{"compound": "tetragonal Ba2SrTi3O9", "space_group": "P4mm", "system": "-2.4% biaxial strain parallel to (001)", "method": "rigid-ion Morse (force field)", "remark": "doubtful", "elastic strain energy [meV/atom]": 11.00, "average in-plane stress (σ_xx + σ_yy)/2 (tensile > 0) [GPa]": -6.089}
{"compound": "tetragonal VMoN2", "space_group": "P4/mmm", "method": "r²SCAN", "remark": "doubtful", "net magnetization [μB per atom]": 0.16}
{"compound": "monoclinic InGa3O6", "space_group": "Cm", "system": "at a pressure of 12 GPa", "method": "HSE06@PBE", "calculated electronic band gap [eV]": 3.87, "measured": "In0.5Ga1.5O3 (alloy, monoclinic beta-Ga2O3 type (dominant), C2/m): band gap = 4.55 eV (film)"}
{"compound": "cubic BaTiO3", "space_group": "Pm-3m", "system": "-1.6% biaxial strain in the (001) plane", "method": "LDA", "hole effective mass (harmonic mean over directions) [mₑ]": 1.082, "elastic strain energy [meV/atom]": 8.325, "average in-plane stress (σ_xx + σ_yy)/2 (tensile > 0) [GPa]": -6.941}
{"compound": "Au2CuAl", "space_group": "I-4m2", "method": "EAM (force field)", "remark": "without LO-TO splitting", "maximum zone-center phonon frequency (no LO-TO splitting) [cm⁻¹]": 242}
{"compound": "orthorhombic HfSi2C3", "space_group": "Cmc21", "method": "LDA", "remark": "doubtful: it includes the strain energy of another functional's geometry", "ΔH_f [eV per atom]": -0.20}
{"compound": "monoclinic Mg7ZnO8", "space_group": "P2/m", "method": "MACE-MPA-0+D3(BJ) (machine-learned potential)", "mean atomic volume [Å³/atom]": 9.4}
{"compound": "rh-In2O3", "system": "-2% biaxial strain parallel to (0001)", "method": "GGA-PBE", "elastic strain energy [meV/atom]": 10.19, "average in-plane stress (σ_xx + σ_yy)/2 (tensile > 0) [GPa]": -6.020}
{"compound": "trigonal Si5C4Ge", "space_group": "P3m1", "method": "GFN1-xTB (tight binding)", "lowest zone-centre optic mode frequency (negative when imaginary) [cm⁻¹]": 52.92}
{"compound": "monoclinic Fe3Co2Ni2", "space_group": "Cm", "method": "MACE-MPA-0 (machine-learned potential)", "bulk modulus B_0 [GPa]": 188}
{"compound": "orthorhombic Sb3Fe2AlO9", "space_group": "Cmmm", "method": "GGA-PBEsol", "net magnetization [μB per atom]": 0.36}
{"compound": "Sr2FeCoO6", "space_group": "Fm-3m", "method": "LDA", "a-axis lattice constant [Å]": 7.474, "theoretical density [g/cm3]": 6.141, "average nearest-neighbor distance ⟨d_NN⟩ [Å]": 2.020}
{"compound": "monoclinic MgGeO3", "space_group": "C2/m", "system": "+1.5% axial strain in the [100] direction", "method": "HSE06@PBE", "calculated electronic band gap [eV]": 4.48, "measured": "unstrained MgGeO3 (Pbca): optical gap = 5.68 eV (polycrystal, 295 K, diffuse reflectance)"}
{"compound": "rhombohedral CrMoC2", "space_group": "R-3m", "method": "LDA", "electronic DOS in a window of about ±0.2 eV centered on the Fermi energy [states/eV per atom]": 0.717, "mean Fermi speed [10⁵ m/s]": 3.105, "spin polarization ratio near the Fermi energy [%]": 33.01, "maximum atom-resolved spin moment [μ_B]": 1.342}
{"compound": "cubic MgAg2Sc", "space_group": "Fm-3m", "method": "PET-OMat-S (machine-learned potential)", "remark": "without LO-TO splitting", "maximum zone-center phonon frequency (no LO-TO splitting) [cm⁻¹]": 226}
{"compound": "tetragonal ZrHfS4", "space_group": "P4/mmm", "method": "GGA-PBEsol", "mean atomic volume [Å³/atom]": 19.6}